DFT results

According to PET-OMAD-S (machine-learned potential), zinc hexafluorozirconate (space group No. 148) ([0001] axis strained uniaxially by -1.6%) has a cell volume per atom of 16 Å³/atom.
At the MS-B86bl level, AgPdZn₂ (space group No. 123) shows a cell volume per atom of 15 Å³/atom.
According to r²SCAN, AsPd₅Sn (space group No. 123) has a cell volume per atom of 16 Å³/atom.
At the r²SCAN level, BaLaN4 (space group C2) shows a cell volume per atom of 16 Å³/atom.
According to GGA-PBEsol, MoNa₂O₂Te₂ (space group No. 15) has a cell volume per atom of 27 Å³/atom.
According to GGA-PBEsol, NaRb2TlCl6 (space group R-3) has a cell volume per atom of 29 Å³/atom.
At the r2SCAN+D3(BJ) level, S₇Se₃Sn₃Zr₂ (space group No. 156) shows a cell volume per atom of 24 Å³/atom.
At the optB86b-vdW level, nickel ditelluride (space group No. 58) shows a cell volume per atom of 23 Å³/atom. Measurements on NiTe2 (P-3m1) find a volume of 22.94 Å³/atom (diffraction).
At the BEEF-vdW level, RuSn (space group No. 194) shows a cell volume per atom of 20 Å³/atom.
At the HSE12s level, tetragonal SiS2 (space group I-42d) (+2.25% uniaxial strain along [110]) shows a cell volume per atom of 23 Å³/atom. As measured, unstrained SiS2 (I-42d) has a volume of 21.34 Å³/atom (diffraction).
At the HSE06+D3(BJ) level, ReS₃SeW (space group No. 156) shows a cell volume per atom of 17 Å³/atom.
At the HSE level, PtCu (space group P63/mmc) shows a cell volume per atom of 14 Å³/atom.
At the HSE level, Ba2NiGe (space group R3m) shows a cell volume per atom of 37 Å³/atom.
According to WC, AsCs₂F₆Rb (space group No. 225) ([110] axis strained uniaxially by +1.6%) has a cell volume per atom of 21 Å³/atom.
According to MACE-MPA-0 (machine-learned potential), Mg₅S₄Se (space group No. 160) has a cell volume per atom of 24 Å³/atom.
According to r²SCAN, CCs (space group No. 71) has a cell volume per atom of 36 Å³/atom.
At the SCAN+rVV10 level, Mg₃O₄Zn (space group No. 65) (under biaxial strain of +2% in the (001) plane) shows a cell volume per atom of 10 Å³/atom.
According to r²SCAN, BaSr₃Zn₂ (space group No. 99) ([001] axis strained uniaxially by +2%) has a cell volume per atom of 39 Å³/atom.
According to r²SCAN, Ca₂GaSr (space group No. 123) has a cell volume per atom of 36 Å³/atom.
At the GGA-PBEsol level, TiAgSn (space group P63/mmc) shows a cell volume per atom of 18 Å³/atom.
At the rev-vdW-DF2 level, niobium monosulfide (space group No. 63) shows a cell volume per atom of 16 Å³/atom. Measurements on NbS (P-6m2) find a volume of 15.55 Å³/atom (diffraction).
According to r²SCAN, LuMn₂Si₂ (space group No. 139) (remark: doubtful) has a cell volume per atom of 15 Å³/atom.
At the r²SCAN level, MnCo2Pd (space group P4mm) (remark: doubtful: it relaxed to a cell whose proportions differ from the given one's by over 8%) shows a cell volume per atom of 13 Å³/atom.
At the r²SCAN level, Ag₂Al₂SSe₂Te (space group No. 5) (under biaxial strain of -1% in the (001) plane) shows a cell volume per atom of 25 Å³/atom.